PET-OMat-S (machine-learned potential) predicts that HfTa in P4/mmm (remark: doubtful: it relaxed to a cell whose proportions differ from the given one's by over 8%) has a volume of 20.5 Å³ per atom.

DFT-PBEsol predicts that ReRu3 in P63/mmc has a volume of 13.6 Å³ per atom.

PET-OMat-S (machine-learned potential) gives TiNb2CN2 in I4mm a volume of 10.8 Å³ per atom.

WC gives CdAuP3 in C2/m (-3% (010) biaxial strain) a volume of 19.2 Å³ per atom.

vdW-DF predicts that ordered Na0.75Li0.25Br in P-43m has a volume of 34.3 Å³ per atom.

DFT (r2SCAN) predicts that ordered HfSn0.5Si0.25Ge0.25O4 in P-4m2 has a volume of 12.0 Å³ per atom.

DFT-PBE predicts that AuAgZn6 in R-3m has a volume of 15.6 Å³ per atom.

DFT-PBEsol gives BaMnSn2 in I4/mmm a volume of 29.3 Å³ per atom.

PET-MAD-S 1.6 (machine-learned potential) gives Ag2CuSn in Pmn21 (-1.5% (001) biaxial strain) a volume of 17.1 Å³ per atom.

DFT (r2SCAN) predicts that antiperovskite Sc3InB in Pm-3m (under 12 GPa) has a volume of 18.3 Å³ per atom. When Sc3InB (Pm-3m) at ambient pressure is measured, the volume is 18.96 Å³/atom (diffraction).

DFT (LDA) predicts that CuAu-ordered AlGaN2 in P-4m2 has a volume of 10.7 Å³ per atom.

SevenNet-l3i5 (machine-learned potential) gives ZrTa8AlC6 in P-6m2 (+1.6% (0001) biaxial strain) a volume of 13.6 Å³ per atom.

DFT-PBEsol predicts that AlTaS4 in Cmmm has a volume of 19.4 Å³ per atom.

DFT (r2SCAN) predicts that NaMnBi in P4/nmm has a volume of 26.2 Å³ per atom.

DFT-PBEsol gives CoPd in P-6m2 (-1.2% uniaxial deformation along [11-20]) a volume of 12.7 Å³ per atom.

DFT-PBE predicts that Sc2InN3 in P-3m1 (under 4.5 GPa) has a volume of 11.8 Å³ per atom.